{"compound": "Pd7Ni", "space_group": "Fm-3m", "method": "vdW-DF-C09", "computed band gap [eV]": 0.0}
{"compound": "Si2GeC", "space_group": "P-4m2", "method": "LAK", "computed band gap [eV]": 0.0}
{"compound": "Ba₄PI₂Br₃", "space_group": "Cm", "method": "DFT (r2SCAN)", "computed band gap [eV]": 2.0}
{"compound": "FePtNi", "space_group": "I4mm", "system": "+0.8% biaxial strain in the (110) plane", "method": "MS1", "computed band gap [eV]": 0.0}
{"compound": "Fr₂AgBiBr₂Cl₄", "space_group": "I4/mmm", "method": "hybrid DFT (HSE06)", "computed band gap [eV]": 2.5}
{"compound": "ZrTaGe2Si2", "space_group": "C2/m", "method": "DFT-PBEsol", "computed band gap [eV]": 0.0}
{"compound": "Sr₃SSe₂", "space_group": "P3̄m1", "system": "under uniaxial strain of +1% in the [11̄00] direction, other dimensions fixed", "method": "hybrid DFT (HSE06)", "computed band gap [eV]": 3.1}
{"compound": "beta-Y2Si2O7", "space_group": "C2/m", "system": "-2% biaxial strain in the (001) plane", "method": "HISS", "computed band gap [eV]": 7.7}
{"compound": "ZrRuSi2", "space_group": "R-3m", "system": "on the lattice of ZrCoSi2", "method": "DFT (r2SCAN)", "computed band gap [eV]": 0.0}
{"compound": "Au₅AgAl", "space_group": "P4/mmm", "method": "hybrid DFT (HSE06)", "computed band gap [eV]": 0.0}
{"compound": "θ-MnN", "space_group": "I4/mmm", "system": "+0.8% biaxial strain in the (001) plane", "method": "hybrid DFT (HSE06)", "computed band gap [eV]": 0.0}
{"compound": "4H-ZnS", "space_group": "P63mc", "system": "+1% uniaxial strain along [11-20]", "method": "hybrid DFT (HSE06)", "computed band gap [eV]": 3.4, "measured": "unstrained ZnS (4H, P63mc): band gap = 3.85 eV"}
{"compound": "Na₄AuIBrCl", "space_group": "P2/m", "method": "r2SCAN+D4", "computed band gap [eV]": 2.8}
{"compound": "Al₃NPSb", "space_group": "P3m1", "system": "at the lattice parameters of Ga₃NPSb", "method": "MS1", "computed band gap [eV]": 0.0}
{"compound": "Sr2PbO4-type Cd₂SnO₄", "system": "+2.25% axial strain in the [001] direction", "method": "DD-RSH-CAM", "computed band gap [eV]": 3.0}
{"compound": "CrB-type NiB", "method": "revTPSS", "computed band gap [eV]": 0.0, "measured": "band gap = 0 eV (metallic, no gap)"}
{"compound": "CaZn7O8", "space_group": "P3m1", "method": "GW (G0W0 from HSE06)", "computed band gap [eV]": 3.4}
{"compound": "Ag₂TlGaO₄", "space_group": "P3̄m1", "method": "hybrid DFT (HSE06)", "remark": "doubtful", "computed band gap [eV]": 0.8}
{"compound": "BaTiS₃", "space_group": "R3̄c", "method": "hybrid DFT (HSE06)", "computed band gap [eV]": 0.7, "measured": "BaTiS3 (quasi-1D hexagonal, P63cm): band gap = 0.35 eV (polarised infrared transmission)"}
{"compound": "Sr₂PtH₄", "space_group": "I4/mmm", "system": "(001) in-plane biaxial strain of -1%", "method": "vdW-DF3-opt1", "computed band gap [eV]": 1.1}
{"compound": "wurtzite BAs", "system": "P = 8 GPa", "method": "DD-RSH-CAM", "computed band gap [eV]": 1.8, "measured": "BAs (cubic (zinc blende), F-43m) at ambient pressure: band gap = 1.82 eV (single crystal, 300 K, UV-visible absorption)"}
{"compound": "ordered GaSe₀.₇₅S₁.₂₅", "space_group": "P1", "system": "(001) in-plane biaxial strain of -1.2%", "method": "hybrid DFT (HSE06)", "computed band gap [eV]": 1.9}
{"compound": "kotulskite (PdTe)", "space_group": "P63/mmc", "system": "+1% biaxial strain in the (0001) plane", "method": "hybrid DFT (HSE06)", "computed band gap [eV]": 0.0, "measured": "unstrained PdTe (NiAs type, P63/mmc): band gap = 0 eV (a metal, no gap)"}
{"compound": "TiIrRhPt", "space_group": "Pmmm", "system": "-3% axial strain in the [100] direction", "method": "DFT (r2SCAN)", "computed band gap [eV]": 0.0}